CaCoAuGe2 (F222, No. 22) / r²SCAN / magnetic moment per atom 0.33 μB/atom
LaCoCd5 (P4/mmm, No. 123) / PET-OMat-S (machine-learned potential) / B_0 52 GPa
HfTe (I41md, No. 109), sheared by +6.75% between the [110] and [001] axes / r²SCAN / average nearest-neighbor distance 2.859 Å / minimum first-shell distance around Te 2.859 Å / longest Te bond length in the first coordination shell 2.929 Å
AgBi2AsS2 (I-4m2, No. 119), at 1 GPa / MACE-MPA-0 (machine-learned potential) / lowest ω_opt(Γ) (< 0 if imaginary) 33.75 cm^-1
L12 Ni3Fe (Pm-3m, No. 221) / r²SCAN / average volume per atom 10.8 Å³ per atom [experimental value: volume 11.14 Å³/atom (diffraction)]
Pt2Mo-type VNi2 (Immm, No. 71), under biaxial strain of -0.8% in the (001) plane / HSE / calculated band gap 0.00 eV
CdPbSe2 (P4/mmm) / GGA-PBEsol / average volume per atom 25.4 Å³ per atom
Na3Ag3Sb2 (R-3m, No. 166), +1% uniaxial deformation along [0001] / r²SCAN (remark: without LO-TO splitting) / maximum zone-center phonon frequency (no LO-TO splitting) 218 cm^-1
alpha-quartz SiO2 (P3221, No. 154), at 12 GPa / r²SCAN (remark: without LO-TO splitting) / maximum zone-center phonon frequency (no LO-TO splitting) 1155 cm^-1 [experimental value: SiO2 (P3221) at ambient pressure: highest zone-centre phonon 1157 cm⁻¹ (1.5 K, infrared reflectivity fit)]
MgCdNb2S7 (C2) / MS1 (remark: doubtful: the cell and its end members may not have kept one structure) / E_mix (ref. Mg2Nb2S7 and Cd2Nb2S7, both C2/m) 8.632 meV/atom
RbPtO6I (P312, No. 149), under biaxial strain of +0.8% in the (11-20) plane / HSE / calculated direct band gap 3.821 eV
Ag2AuCu5 (Cmmm, No. 65) / PET-MAD-S 1.6 (machine-learned potential) / average volume per atom 13.8 Å³ per atom
BeMgSe2 (I-42d, No. 122) / PET-OMAD-S (machine-learned potential) (remark: without LO-TO splitting) / maximum zone-center phonon frequency (no LO-TO splitting) 502 cm^-1
Hf3ZrSb2 (C2/m) / GGA-PBEsol (remark: doubtful: differences from other cells or methods may come from unequal k-meshes, smearings or other settings) / maximum zone-centre phonon frequency ω_max of the modelled cell 253.8 cm^-1
SrRhSi (P4/nmm) / r²SCAN / average volume per atom 24.8 Å³ per atom
Y5Co4Cu (P4/mmm, No. 123), constrained to the Sc5Co4Cu lattice / r²SCAN (remark: without LO-TO splitting) / maximum zone-center phonon frequency (no LO-TO splitting) 253 cm^-1
Sn3AsO4F3 (R3), on the lattice of Sn3PO4F3 / r²SCAN / static ε_r 17.5
chalcopyrite ZnSiP2 (I-42d), at 5 GPa / HSE / calculated band gap 1.91 eV [experimental value: ZnSiP2 (chalcopyrite, I-42d) at ambient pressure: band gap 2.07 eV]
Cs2PdH4 (P42/mnm), +2.4% uniaxial strain along [001] / GGA-PBEsol / lowest ω_opt(Γ) (< 0 if imaginary) 30.69 cm^-1 / orientationally averaged electronic relative permittivity ε_r,∞ 3.027 / polarization-averaged long-wavelength refractive index 1.740 / birefringence (n_e − n_o) 0.025
PbSn2Se3 (P-3m1, No. 164) / GGA-PBEsol / B_0 55 GPa
Li3H3As2 (Pm, No. 6) / r²SCAN / calculated direct band gap 2.120 eV
CdZn2Se3 (P3m1, No. 156), at 1.5 GPa / r²SCAN / average volume per atom 24.1 Å³ per atom
Cs3NaMoWO8 (P3m1, No. 156), under biaxial strain of -1% in the (0001) plane / vdW-DF3-opt1 / average volume per atom 19.4 Å³ per atom
MgZnTe2 (R3m), +1.5% biaxial strain in the (0001) plane, other dimensions held / DD-r²SCANH / calculated band gap 2.43 eV